We ran PBE on Pr2O2Se [Amm2, #38] and found that its ΔH_f is -2.9 eV/atom.
We ran r2SCAN+U on NiReO4 [P21/c, #14] and found that its volume is 11 Å³ per atom.
When NaAg(NO2)2 [Fdd2, #43] (gap: HSE06, wavelength: 589, thickness: 500) is calculated with an independent-particle absorption spectrum (r2SCAN, shifted to HSE06's gap), the Abbe number V_d is 21.2.
When NaSbS2 [C2/m] is calculated with r2SCAN, the volume is 24 Å³ per atom. Experimentally, NaSbS2 (P-1) has a volume of 23.95 Å³/atom (diffraction).
We ran r2SCAN on Na2LiBiO4 [P2/c] and found that its mass loss as O2 in the first decomposition step is 2.0 %.
We ran r2SCAN linear response, Monte Carlo on KRuF6 [R-3m, #166] and found that its Néel temperature from linear-response theory is 7 K.
We ran PBEsol+DMFT at 600 K with a fixed double counting, paramagnetic on FeBe4Al [F-43m, #216] (double counting: fixed, kelvin: 600) and found that its paramagnetic DMFT band gap is 0.0 eV, its DMFT mass enhancement 1/Z is 1.5, its γ_DMFT per f.u. is 15.1 mJ/(mol K²), its max. long-lived local moment m_z (DMFT, PM phase) is 0.5 μB and its largest equal-time local moment along one axis in DMFT is 1.69 μB.
When CuNiFe4O8 [C2/m] is calculated with r2SCAN+U, the density is 5.36 g/cm³ and the ΔE vs. competing phases is 19 meV atom⁻¹. Measurements on Cu0.5Ni0.5Fe2O4 (alloy, spinel, Fd-3m) find a density of 5.36 g/cm³ (ceramic, 298 K, X-ray density, X-ray diffraction).